Calculated properties

According to PBEsol, a (100)-oriented film of CoCu4 (about 7 Å thick ({211} on the underlying cubic axes)) has a density of states within about 0.2 eV of the Fermi energy of 0.879 states/eV per atom, a spin polarization near E_F of -55.62 % and a largest atomic spin magnetic moment of 1.552 μ_B. According to PBE, a (100) slab of TiWO5 (Pmn21, no. 31) (3.8 Å film) has a VBM depth below vacuum of 6.95 eV. At the PET-MAD-S 1.6 (machine-learned potential) level, In2GaAlN4 (I-4) shows an atomic volume of 13.0 A^3/atom. According to PBEsol, Mg2Cd2S2TeSe (Cmm2, no. 35) has a directional harmonic mean hole mass ⟨1/m_h*⟩⁻¹ of 0.344 m₀ and an E_mix (ref. MgCdSSe and MgCdSTe, both Pmm2) of 5.887 meV atom⁻¹. At the PET-OMat-S (machine-learned potential) level, TiMoN2 (P-6) shows a compression modulus of 284 GPa. At the AM05+U level, HoN (Fm-3m) (remark: not the ground state) shows a total magnetic moment per atom of 2.00 μB per atom. Experimentally, HoN (Fm-3m) has a saturation moment per atom of 4.6 μB (0 K). At the HSE06@PBE level, a (0001) slab of corundum-type In2O3 (R-3c, no. 167) (7.3 Å film) shows a conduction band minimum below the vacuum level of 4.82 eV. Experimentally, In2O3 (Ia-3) has an electron affinity of 4.45 eV. At the PET-OMat-S (machine-learned potential) level, LaSnPb2 (P4/mmm, no. 123) shows a polycrystalline transverse sound velocity of 1.398 km s⁻¹ and a Debye temperature from elastic constants of 150.3 K. At the vdW-DF-cx level, ScAl4InN6 (Cm, no. 8) shows an average electron effective mass of 0.68 m₀. According to revTPSS, NaSnBi2 (P4/mmm, no. 123) (remark: doubtful: the cell and its end members may not have kept one structure) has an E_mix (ref. NaSn3 and NaBi3, both Pm-3m) of -7.643 meV atom⁻¹. At the AM05 level, the (11-20) surface of CoAl2 (P-3m1) (6.9 Å film) shows a workfunction of 3.88 eV. According to PBE, HfO2 (P42/nmc) has an atomic volume of 11.3 A^3/atom. As measured, HfO2 (P21/c) has a volume of 11.53 Å³/atom (diffraction).